Simulation summary

Q: What does r2SCAN+U give for ZnNbF6 (P-1)?
A: The volume per atom is 13.2 Å³/atom.

Task: estimate the r2SCAN+U+rVV10 result for triclinic manganese tin oxide (Mn2Sn2O5) (P-1).
Answer: volume per atom 13.7 Å³/atom

Q: What does DFT-PBEsol give for Mn2AlC (P63/mmc)?
A: The volume per atom is 10.6 Å³/atom.

Task: estimate the DFT-r2SCAN result for monoclinic copper iridium oxide (Cu2IrO4) (P2/m).
Answer: volume per atom 12.6 Å³/atom

Q: What does DFT-r2SCAN give for trigonal silver niobium oxide (Ag2NbO3) (P-3)?
A: The volume per atom is 14.4 Å³/atom.

Q: What does DFT-r2SCAN give for hexagonal strontium yttrium scandium oxide (SrYScO4) (P-62m)?
A: The volume per atom is 13.2 Å³/atom.

Task: estimate the DFT-r2SCAN result for trigonal zirconium boride (Zr7B3) (P-3m1).
Answer: volume per atom 17.5 Å³/atom

Task: estimate the r2SCAN+rVV10 result for alpha-NbO2 (I41/a) (no spin).
Answer: volume per atom 11.7 Å³/atom
When NbO2 (I41/a) is measured, the volume is 11.59 Å³/atom (diffraction).

Q: What does r2SCAN+rVV10 give for orthorhombic hafnium selenide (Hf3Se4) (Pnnm)?
A: The volume per atom is 21.7 Å³/atom.

Q: What does r2SCAN+U+rVV10 give for CuGa(CO3)2 (C2)?
A: The volume per atom is 12.2 Å³/atom.

Q: What does DFT-r2SCAN give for trigonal titanium cadmium carbide (Ti3CdC2) (P-3m1)?
A: The volume per atom is 13.3 Å³/atom.

Q: What does r2SCAN+U give for rhombohedral Mg4CdZnNiO7 (R3m)?
A: The volume per atom is 9.9 Å³/atom.